Simulation summary

r2SCAN run on rhombohedral Ca2YBiO6 in R3 finished: volume = 14.3 Å³/atom
r2SCAN run on MoSi2-type Ti2Zn in I4/mmm, (001) surface finished: surface energy = 1.79 J/m2
r2SCAN run on monoclinic TlBi2F7 in P2_1/c, (110) face finished: surface energy = 0.27 J/m2
the RPA on formation and cohesion (on r2SCAN's orbitals) run on CoP3 in Im-3 (remark: from ferromagnetic hcp Co) finished: formation energy by the RPA = -0.48 eV per atom; vs experimental value: formation enthalpy = -48.9 kcal/mol (298 K)
r2SCAN+rVV10 run on chalcopyrite cadmium germanium arsenide in I-42d finished: shear modulus = 31 GPa, Young's modulus = 80 GPa; vs experimental value: shear modulus = 29.5 GPa, Young's modulus = 76 GPa
r2SCAN+rVV10 run on RbCu2I3 in Cmcm, (010) surface finished: ionization energy = 5.18 eV
r2SCAN run on orthorhombic CuAsTe in Pbcn finished: bulk modulus = 60 GPa
r2SCAN+DMFT at 600 K with a fixed double counting, paramagnetic run on C15 YNi2 finished: paramagnet's gap by DMFT = 0.0 eV, mass enhancement by DMFT = 1.18, electronic heat capacity coefficient γ by DMFT, per formula unit = 2.7 mJ/(mol K²), largest instantaneous local moment along one axis by DMFT = 1.00 μB, paramagnet's largest lasting local moment along one axis by DMFT = 0.02 μB
HSE06 run on orthorhombic barium plumbate in Imma finished: calculated least direct gap = 0.50 eV
r2SCAN run on La3SiN in Pnma, (001) surface (remark: perhaps lowered by a distortion) finished: surface energy = 0.74 J/m2
DD-r2SCANH with spin-orbit coupling run on Cd2Zn2TeSe3 in C2 finished: calculated band gap = 1.95 eV
r2SCAN run on MnFe2B4 in Immm finished: net magnetic moment = 0.00 μB/atom
r2SCAN+rVV10 run on orthorhombic tetraarsenic trisulfide in Pnma, (100) face finished: surface energy = 0.18 J/m2
r2SCAN+DMFT at 600 K with a fixed double counting run on Ruddlesden–Popper Sr4Cr3O10, double counting: fixed, bands: r2scan, kelvin: 600 finished: magnetic ions' share of the states at the poorer edge of the gap by DMFT, taken as 0 if there is no gap or a wide band sets it = 0.00 %
r2SCAN run on monoclinic Gd3Co2Ge4 in C2/m finished: shear modulus = 58 GPa, Young's modulus = 144 GPa
GW (G0W0 from HSE06) run on orthorhombic In2AlN3 in Cmc2_1 finished: calculated band gap = 2.52 eV
r2SCAN run on hexagonal ZrP in P63/mmc, (20-21) surface finished: surface energy = 1.49 J/m2
HSE06 run on cubic PbTiO3 in Pm-3m finished: calculated least direct gap = 2.74 eV
r2SCAN run on monoclinic GePN3 in Cc finished: shear modulus = 93 GPa, Young's modulus = 221 GPa
r2SCAN run on Sc2Fe3Ga4 in Fmmm finished: density = 6.43 g/cm³, energy above competing phases = 61 meV/atom, cohesive energy = 4.08 eV/atom, states at Fermi level = 0.53 per eV per atom
r2SCAN run on hexagonal Sr3CrSe5 in P6_3/mcm finished: net magnetic moment = 0.00 μB/atom
the RPA on formation and cohesion (on r2SCAN's orbitals) run on orthorhombic CaNiAs2 in Cmcm finished: cohesive energy by the RPA = 3.54 eV per atom
r2SCAN+rVV10 run on tetragonal LiUO2(PO4)·4H2O in P4/n finished: density = 3.47 g/cm³, energy above competing phases = -18 meV/atom, cohesive energy = 4.64 eV/atom
r2SCAN run on tetragonal W3P in I-42m finished: volume = 14.5 Å³/atom